Crystal; Space group; Case; Functional; Remark; Result; measured
Ti3Pt3Ge2Sn; I-4m2; -; DFT-r2SCAN; -; calculated band gap 1.02 eV; -
ordered Cd0.5Hg0.25Mg0.25Se; Pmm2; -; GW (G0W0 from PBEsol); -; calculated direct gap Eg,dir 1.140 eV; -
FeNi3Al4; P4/mmm; +1.2% biaxial strain in the (100) plane; DFT-r2SCAN; -; "unit-cell parameter c 11.52 Å; density 5.973 g/cc; mean distance to the closest neighbouring atom 2.473 Å; minimum first-shell distance around Fe 2.444 Å; longest Fe–neighbour distance in the first coordination sphere 2.444 Å; strain along the (100) plane normal -1.144 %"; -
Al4NPAs2; I-4; -; DFT-PBEsol; without LO-TO splitting; highest optical phonon frequency at Γ 581 cm-1; -
MnCu2GeSe4; I-42m; -; PBEsol+DMFT; -; "long-time d-shell moment in the paramagnet (maximum over sites) 4.474 μ_B; largest instantaneous d-shell moment m_inst 4.519 μ_B"; -
ordered Ge0.6Si0.4; R-3m; +4.5% biaxial strain in (0001), no Poisson relaxation; DFT-r2SCAN; -; "mean distance to the closest neighbouring atom 2.442 Å; minimum first-shell distance around Ge 2.425 Å; longest Ge–neighbour distance in the first coordination sphere 2.513 Å"; -
Na2ZrF6; P-31m; -; DFT-r2SCAN; -; εs 5.8; -
Ga2HfSc3C2; P3m1; -; DFT-r2SCAN; -; cell volume per atom 16.9 Å³ per atom; -
Nb3Ru; Fm-3m; -; DFT-r2SCAN; -; cell volume per atom 16.6 Å³ per atom; -
VGaO4; I41/a; -; PET-MAD-S 1.6 (machine-learned potential); -; wavenumber of the lowest-lying optical phonon at the Brillouin zone centre (negative if imaginary) 59.42 cm-1; -
AlCuNi; Cmcm; +2.4% (010) biaxial strain; DFT-r2SCAN; -; "cell length a 3.140 Å; b lattice parameter 11.61 Å; unit-cell parameter c 3.953 Å; density 6.881 g/cc; mean distance to the closest neighbouring atom 2.472 Å; minimum first-shell distance around Ni 2.464 Å"; -
Ca2SrAs2P; Amm2; -; r2SCAN+rVV10; -; mixing energy relative to Ca3As2P and Sr3As2P in the P-62m structure 11.23 meV atom⁻¹; -
CaGa2S2Se2; Cccm; -; SevenNet-l3i5 (machine-learned potential); -; bulk modulus B 34 GPa; -
AgSO3; P21/m; -; DFT-r2SCAN; -; cell volume per atom 12.5 Å³ per atom; -
GaZr2; P63/mmc; -; DFT-PBEsol; -; "average DOS within approximately ±0.2 eV of the Fermi level 0.940 states/eV per atom; ħω_p (directional average) 4.152 eV; ab-plane unscreened plasma frequency 3.454 eV; unscreened plasma frequency along c 5.277 eV; orientation-averaged ρλ product 11.02 10⁻¹⁶ Ω m²; ρλ figure of merit for basal-plane transport 15.37 10⁻¹⁶ Ω m²"; -
ScInS2; R3m; -; DFT-PBEsol; without LO-TO splitting; highest optical phonon frequency at Γ 314 cm-1; -
TaV2TiC4; R3m; -; optB88-vdW; doubtful: it includes the strain energy of another functional's geometry; formation energy from the elements -0.73 eV/atom; -
chalcopyrite CdGeP2; -; -1% (001) biaxial strain; DFT-HSE06; -; cell volume per atom 22.3 Å³ per atom; unstrained CdGeP2 (I-42d): volume 22.15 Å³/atom (diffraction)
Cu2ZnGeTe4; I-4; -1.5% biaxial strain in the (001) plane; optPBE-vdW; -; wavenumber of the lowest-lying optical phonon at the Brillouin zone centre (negative if imaginary) 47.91 cm-1; -
Ti2O3; Immm; -; SevenNet-l3i5 (machine-learned potential); -; cell volume per atom 10.8 Å³ per atom; Ti2O3 (R-3c): volume 10.53 Å³/atom (diffraction)
NiAs-type TiAs; -; at a pressure of 6 GPa; vdW-DF3-opt1; -; "average DOS within approximately ±0.2 eV of the Fermi level 0.776 states/eV per atom; average band velocity magnitude at EF 3.095 10⁵ m/s"; -
Pd3Sr2O5; Cmmm; -; PBEsol+DMFT; -; "long-time d-shell moment in the paramagnet (maximum over sites) 0.051 μ_B; largest instantaneous d-shell moment m_inst 0.807 μ_B; m*/m_band 1.130"; -
ordered Cd0.75Hg0.25S; R3m; -; SG4; -; cell volume per atom 25.0 Å³ per atom; -
GaAgY; P-6m2; -; PET-OMAD-S (machine-learned potential); -; bulk modulus B 77 GPa; -